Simulation summary

monoclinic CrGaV2O8 (space group C2/m) was studied in HSE06, where its largest on-site spin moment equals 2.582 μ_B.
triclinic MoN2F4 (space group P-1) (at 4 GPa) was studied in r2SCAN+rVV10, where its largest on-site spin moment equals 1.199 μ_B.
Ba2RuInO6 (space group Fm-3m) (+1.5% biaxial strain in the (111) plane) was studied in PBEsol+SOC (remark: not the ground state), where its largest on-site spin moment equals 1.865 μ_B and its magnitude of the largest atomic orbital magnetic moment equals 0.044 μ_B.
monoclinic CaCoS2O8 (space group C2/m) was studied in r2SCAN+rVV10, where its largest on-site spin moment equals 2.651 μ_B.
VGaF6 (space group R-3) (+0.75% biaxial strain in the (0001) plane) was studied in PBEsol+U+SOC, where its largest on-site spin moment equals 1.884 μ_B and its magnitude of the largest atomic orbital magnetic moment equals 0.047 μ_B.
Within HSE12s, monoclinic Na3EuBi2S6 (space group C2/m) is found to have a largest on-site spin moment of 5.938 μ_B.
Within HSE06, EuSb2O4I (space group P4/mmm) is found to have a largest on-site spin moment of 5.988 μ_B.
Within HSE06, tetragonal Sr2CrO2Cl2 (space group I4/mmm) (on the lattice of Sr2CoO2Cl2) is found to have a largest on-site spin moment of 3.235 μ_B.
trigonal SrMn2Sb2 (space group P-3m1) was studied in PBEsol (remark: not the ground state; doubtful), where its largest on-site spin moment equals 3.273 μ_B.
In experiments on unstrained CaCoOS (P63mc), the ordered moment is 2.72 μB (for Co, 8 K, neutron powder diffraction). CaCoOS (space group Cmc21) (+3% shear strain between [010] and [100]) was studied in PBEsol+SOC, where its largest on-site spin moment equals 2.052 μ_B and its magnitude of the largest atomic orbital magnetic moment equals 0.127 μ_B.
Within PBEsol, rhombohedral VMoF6 (space group R-3) (+0.75% uniaxial strain along [11-20]) is found to have a largest on-site spin moment of 1.853 μ_B, an E_strain of 0.069 meV atom⁻¹ and a uniaxial tensile stress (negative in compression) of 0.227 GPa.
Within HSE06, hexagonal PuCl3 (plutonium(III) chloride) (space group P63/m) (+4.5% biaxial strain in the (0001) plane) is found to have a largest on-site spin moment of 4.770 μ_B.
Within HSE06, tetragonal Sr2Au2NiO2Se2 (space group I4/mmm) (remark: doubtful) is found to have a largest on-site spin moment of 0.005 μ_B.
Within AK13, elpasolite Cs2KCuF6 (-1.6% biaxial strain in the (111) plane) is found to have a largest on-site spin moment of 1.122 μ_B.
Within AM05, rhombohedral MgCr2SnO6 (space group R3) is found to have a largest on-site spin moment of 2.884 μ_B.
tetragonal AgCuAsO4 (space group I-4) was studied in PBEsol+U, where its largest on-site spin moment equals 0.670 μ_B.
In experiments on CuSeO3 (P21/c), the ordered moment is 0.73 μB (for Cu, the larger of two copper sites' moments, at 1.5 K, by neutron diffraction, on a powder and a single crystal). triclinic CuSeO3 (copper(II) selenite) (space group P-1) (at 2 GPa) was studied in PBEsol+SOC (remark: not the ground state), where its largest on-site spin moment equals 0.572 μ_B and its magnitude of the largest atomic orbital magnetic moment equals 0.061 μ_B.
trigonal Mn5HgS2Te4 (space group P3m1) (on the lattice of Cd5HgS2Te4) was studied in r2SCAN, where its largest on-site spin moment equals 4.670 μ_B.
Within r2SCAN+D3(BJ), tetragonal Fr2RhF5 (space group P4/mmm) is found to have a largest on-site spin moment of 0.000 μ_B.
rhombohedral CsFeF6 (space group R-3m) (on the lattice of FrFeF6) was studied in r2SCAN+rVV10, where its largest on-site spin moment equals 2.411 μ_B.
triclinic InFeF6 (space group P-1) was studied in PBEsol+SOC, where its largest on-site spin moment equals 4.148 μ_B and its magnitude of the largest atomic orbital magnetic moment equals 0.013 μ_B.
In the lab, BaMn2Bi2 (I4/mmm) shows an ordered moment of 3.83 μB (for Mn, at 4 K, by neutron diffraction, on a single crystal). Within optB88-vdW, tetragonal BaMn2Bi2 (space group I4/mmm) (at 2 GPa) is found to have a largest on-site spin moment of 3.640 μ_B.
BaIrPdO6 (space group P312) was studied in r2SCAN, where its largest on-site spin moment equals 1.214 μ_B.
monoclinic Li2CrOF5 (space group Cm) (on the lattice of Li2MoOF5) was studied in AM05, where its largest on-site spin moment equals 1.071 μ_B.
Within r2SCAN+rVV10, rhombohedral TlCoF6 (space group R-3) is found to have a largest on-site spin moment of 3.190 μ_B.
triclinic MnTiF6 (manganese(II) hexafluorotitanate) (space group P-1) was studied in r2SCAN, where its largest on-site spin moment equals 4.582 μ_B.
triclinic Sr2IrBiO6 (space group P-1) (on the lattice of Ba2IrBiO6) was studied in HSEsol, where its largest on-site spin moment equals 1.038 μ_B.
hexagonal VFeSb (space group P63/mmc) was studied in LDA (remark: doubtful), where its largest on-site spin moment equals 0.000 μ_B.
tetragonal HfAl2Mn3 (space group P4/mmm) was studied in LDA (VWN) (remark: doubtful: the result may owe much to the strain of another method's geometry), where its largest on-site spin moment equals 2.441 μ_B.
When unstrained CuV2O6 (triclinic, P-1) is measured, the ordered moment is 0.72 μB (for Cu, 0 K, powder neutron diffraction with NMR extrapolation). CuV2O6 (space group P-1) (+0.5% uniaxial strain along [001]) was studied in rev-vdW-DF2+U, where its largest on-site spin moment equals 0.750 μ_B.
Within r2SCAN, rhombohedral ordered MnS0.25Te0.75 (space group R3m) (remark: not the ground state) is found to have a largest on-site spin moment of 4.615 μ_B.
rhombohedral TaV2MoO6 (space group R3) (at 7.5 GPa) was studied in vdW-DF-cx (remark: doubtful: it relaxed to a cell whose proportions differ from the given one's by over 8%), where its largest on-site spin moment equals 1.745 μ_B.